When Ba2YGaTe5 (space group No. 36) is calculated with DD-r2SCANH with spin-orbit coupling, the calculated bandgap energy is 1.15 eV. Measurements on Ba2YGaTe5 (Cmc21) find a band gap of 1.08 eV (powder, diffuse reflectance).

We ran r2SCAN on Mg6Cu16Si7 (space group No. 225) and found that its calculated bandgap energy is 0.00 eV.

When Rb2Ag2SnTe4 (space group No. 72) is calculated with TASK, the calculated bandgap energy is 1.29 eV.

We ran HSE06 on PbZrO4 (space group No. 18) and found that its calculated bandgap energy is 2.67 eV.

We ran HSE06 on Li3Ta4O12 (space group No. 1) and found that its calculated bandgap energy is 1.66 eV.

We ran r2SCAN on orthorhombic perovskite neodymium cobaltite (remark: 4f levels left out) and found that its calculated bandgap energy is 0.79 eV.

We ran HSE06 on Ca4Sb2O9 (space group No. 165) and found that its calculated bandgap energy is 4.95 eV.

We ran B3LYP on KAlTe2 (space group No. 140) and found that its calculated bandgap energy is 2.94 eV.

When ordered MgSiAs1.5P0.5 (space group No. 5) is calculated with HSE06, the calculated bandgap energy is 1.84 eV.

When shandite-type Ni3Sn2S2 is calculated with r2SCAN+rVV10, the calculated bandgap energy is 0.00 eV. Experiment gives Ni3Sn2S2 (R-3m) a band gap of 0 eV (metallic, no gap).

When paraelectric strontium bismuth tantalate (space group No. 139) is calculated with G0W0 with spin-orbit coupling, the calculated bandgap energy is 3.27 eV. As measured, SrBi2Ta2O9 (Cmc21) has a band gap of 3.94 eV (photoconductivity).

We ran HSE06 on 2H delafossite YCuO2 and found that its calculated bandgap energy is 3.95 eV. Experiment gives YCuO2 (phase not stated) an optical gap of 3.5 eV.

We ran HSE06+D3 on alpha-germanium selenide and found that its calculated bandgap energy is 1.38 eV. When it is measured, the band gap is 1.14 eV (orthorhombic, single crystal).

When orthorhombic germanium monosulfide is calculated with evGW0, the calculated bandgap energy is 1.89 eV. In experiments on it, the band gap is 1.6 eV.

When Bi8S3 (space group R-3m) is calculated with r2SCAN+rVV10, the calculated bandgap energy is 0.00 eV.

When PbSnTeSe (space group No. 160) is calculated with HSE06, the calculated bandgap energy is 0.46 eV.

We ran r2SCAN on Ba2Rh2Sn (space group No. 15) and found that its calculated bandgap energy is 0.00 eV.

We ran r2SCAN+rVV10 on Ba5Nb2O9(O2) (space group No. 15) and found that its calculated bandgap energy is 3.15 eV.

We ran r2SCAN+rVV10 on AgGeAs (space group No. 5) and found that its calculated bandgap energy is 0.00 eV.

When BaSiTeO6 (space group No. 149) is calculated with HSE06, the calculated bandgap energy is 5.44 eV.

We ran HSE06 on LiCuIn2Se4 (space group No. 82) and found that its calculated bandgap energy is 1.53 eV. Experimentally, LiCuIn2Se4 (alloy, I-42d) has a band gap of 1.5 eV.

When TlCoF5 (space group No. 15) is calculated with HSE06, the calculated bandgap energy is 1.74 eV.

We ran HSE06 on SrCaSi (space group No. 62) and found that its calculated bandgap energy is 0.81 eV.

When ordered Mg0.75Hg0.25Te (space group No. 215) is calculated with r2SCAN, the calculated bandgap energy is 1.55 eV.

We ran HSE06 on Hf3SiO8 (space group No. 121) and found that its calculated bandgap energy is 6.33 eV.

When anduoite (ruthenium diarsenide) is calculated with HSE06, the calculated bandgap energy is 0.96 eV. Measurements on RuAs2 (Pnnm) find a band gap of 0.8 eV.

When ordered Ga0.5Al0.5N (space group No. 33) is calculated with HSE06, the calculated bandgap energy is 4.40 eV.

When TaTe4I (space group No. 2) is calculated with HSE06, the calculated bandgap energy is 0.69 eV.

We ran HSE06 on Ca4Al6CrO16 (space group No. 82) and found that its calculated bandgap energy is 4.26 eV.

We ran B3LYP on ordered Mg0.25Zn0.75O (space group No. 8) and found that its calculated bandgap energy is 3.35 eV. When Mg0.25Zn0.75O (alloy, P63mc) is measured, the band gap is 3.83 eV (film, optical absorption).

We ran r2SCAN+rVV10 on Cu2ZnGeTe3S (space group Cm) and found that its calculated bandgap energy is 0.00 eV.

We ran HSE06 on CuVF6 (space group No. 2) and found that its calculated bandgap energy is 3.41 eV.